First-principles data

crystal, symmetry, case, functional, remark, result, measured
BaLa2ZnO5, No. 140, "Pb substituting for Ba, 1 in 4", M06-HF, -, calculated widest DOS gap near the Fermi level E_F 11.61 eV; calculated energy of the lowest unoccupied state relative to the highest occupied state 11.61 eV, "BaLa2ZnO5 (I4/mcm): optical gap 4.7 eV (roughly, from a Tauc plot for an indirect gap, at an unstated temperature, by diffuse reflectance, on a powder)"
Cs2Li3GaO4, No. 72, "Ni substituting for Li (site 2 of 2), 1 in 12", GW (G0W0@HSE06), -, calculated widest DOS gap near the Fermi level E_F 2.947 eV; calculated energy of the lowest unoccupied state relative to the highest occupied state 2.947 eV, -
trigonal GeSb4Te7, -, "Y substituting for Sb (site 1 of 2), 1 in 12", rVV10, -, calculated widest DOS gap near the Fermi level E_F 0.350 eV; calculated energy of the lowest unoccupied state relative to the highest occupied state 0.350 eV, "GeSb4Te7 (amorphous): optical gap 0.5 eV (film, optical transmission)"
Ba3AlN3, No. 176, -, hybrid DFT (HSE06), -, calculated widest DOS gap near the Fermi level E_F 1.134 eV; calculated energy of the lowest unoccupied state relative to the highest occupied state 1.134 eV, -
chalcopyrite CuBSe2, No. 122, "Te substituting for Cu, 1 in 10", hybrid DFT (HSE06), -, calculated widest DOS gap near the Fermi level E_F 0.940 eV; calculated energy of the lowest unoccupied state relative to the highest occupied state 0.892 eV; total magnetization of the cell 1 Bohr magnetons; maximum atom-resolved spin moment 0.326 Bohr magnetons, -
CuBS2, No. 122, "Re substituting for Cu, 1 in 8", hybrid DFT (HSE06), "doubtful: a missing or small moment may come from starting with too little spin, or none", calculated widest DOS gap near the Fermi level E_F 0.897 eV; calculated energy of the lowest unoccupied state relative to the highest occupied state 0.000 eV; total magnetization of the cell 0.000 Bohr magnetons; maximum atom-resolved spin moment 0.000 Bohr magnetons, "CuBS2 (I-42d): optical gap 3.61 eV (at an unstated temperature, by diffuse reflectance, on a powder)"
SrLa2SnO6, No. 14, "Al substituting for Sn, 1 in 4", hybrid DFT (HSE06), -, calculated widest DOS gap near the Fermi level E_F 2.747 eV; calculated energy of the lowest unoccupied state relative to the highest occupied state 0.406 eV; total magnetization of the cell 0.999 Bohr magnetons; maximum atom-resolved spin moment 0.362 Bohr magnetons, -
In3GaSeS3, No. 6, "Si substituting for In (next to 1 In and 3 S), 1 in 12", optPBE-vdW, -, calculated widest DOS gap near the Fermi level E_F 1.078 eV; calculated energy of the lowest unoccupied state relative to the highest occupied state 0.000 eV, -
CdGa4Sb4Se, No. 8, "I substituting for Se, 1 in 4", hybrid DFT (HSE06), -, calculated widest DOS gap near the Fermi level E_F 0.519 eV; calculated energy of the lowest unoccupied state relative to the highest occupied state 0.000 eV, -
WAlO4, No. 12, "Ir substituting for W, 1 in 6", hybrid DFT (HSE06), -, calculated widest DOS gap near the Fermi level E_F 1.614 eV; calculated energy of the lowest unoccupied state relative to the highest occupied state 1.614 eV; total magnetization of the cell 1 Bohr magnetons; maximum atom-resolved spin moment 0.515 Bohr magnetons, -
Y2SSeH2, No. 164, "neutral vacant H site, 54-atom cell", DD-PBE0, -, calculated widest DOS gap near the Fermi level E_F 1.610 eV; calculated energy of the lowest unoccupied state relative to the highest occupied state 1.024 eV; total magnetization of the cell 1 Bohr magnetons; maximum atom-resolved spin moment 0.070 Bohr magnetons, -
CuHg2GaTe4, No. 121, -, M06, -, calculated widest DOS gap near the Fermi level E_F 1.088 eV; calculated energy of the lowest unoccupied state relative to the highest occupied state 1.088 eV, -
ZnN4H8Cl2, C2/m, "Br substituting for Cl, 1 in 6", DFT (PBEsol), -, calculated widest DOS gap near the Fermi level E_F 4.299 eV; calculated energy of the lowest unoccupied state relative to the highest occupied state 4.299 eV, -
ScAl3N4, No. 38, "P substituting for N (next to 4 Al), 1 in 32", DD-RSH-CAM, -, calculated widest DOS gap near the Fermi level E_F 4.035 eV; calculated energy of the lowest unoccupied state relative to the highest occupied state 4.035 eV, -
FrNa2SbS4, No. 121, -, DFT (r2SCAN), -, calculated widest DOS gap near the Fermi level E_F 2.746 eV; calculated energy of the lowest unoccupied state relative to the highest occupied state 2.746 eV, -
Cd3HgS2Se2, No. 160, "Li substituting for Hg, 1 in 4", DFT (r2SCAN), -, calculated widest DOS gap near the Fermi level E_F 1.061 eV; calculated energy of the lowest unoccupied state relative to the highest occupied state 0.000 eV, -
SrLa2O4, No. 227, "Se substituting for O, 1 in 16", DFT (PBEsol), -, calculated widest DOS gap near the Fermi level E_F 3.080 eV; calculated energy of the lowest unoccupied state relative to the highest occupied state 3.080 eV, -
Al3PAs2, No. 186, -, DFT (r2SCAN), -, calculated widest DOS gap near the Fermi level E_F 2.027 eV; calculated energy of the lowest unoccupied state relative to the highest occupied state 2.027 eV, -
wurtzite BeO, No. 186, "Ge substituting for Be, 1 in 36", CAM-B3LYP, -, calculated widest DOS gap near the Fermi level E_F 8.088 eV; calculated energy of the lowest unoccupied state relative to the highest occupied state 8.088 eV, "undoped BeO (P63mc): band gap 10.59 eV (ground-state structure, not zinc-blende; at Γ)"
Cd3Zn4O7, Cm, "neutral Cd vacancy (site 1 of 3), 28-atom cell", DFT (PBEsol), "doubtful: the moment doesn't fit the electron count, so bands are partly filled on this k-mesh", calculated widest DOS gap near the Fermi level E_F 0.312 eV; calculated energy of the lowest unoccupied state relative to the highest occupied state 0.000 eV, -
1T-HfS2, -, -, DSH, -, calculated widest DOS gap near the Fermi level E_F 2.038 eV; calculated energy of the lowest unoccupied state relative to the highest occupied state 2.038 eV, band gap 2.0 eV (1T layered)
In7GaSe8, No. 156, "neutral Ga self-interstitial, 48-atom cell", HSE06+D3(BJ), -, calculated widest DOS gap near the Fermi level E_F 0.893 eV; calculated energy of the lowest unoccupied state relative to the highest occupied state 0.000 eV, -
monoclinic LaTaO4, -, "Ce substituting for La, 1 in 4", DFT (PBEsol), -, calculated widest DOS gap near the Fermi level E_F 3.312 eV; calculated energy of the lowest unoccupied state relative to the highest occupied state 0.000 eV, -
hexagonal perovskite Ba5Ta4O15, -, -, HLE17, -, calculated widest DOS gap near the Fermi level E_F 3.283 eV; calculated energy of the lowest unoccupied state relative to the highest occupied state 3.283 eV, "band gap 3.98 eV (powder, UV-vis diffuse reflectance)"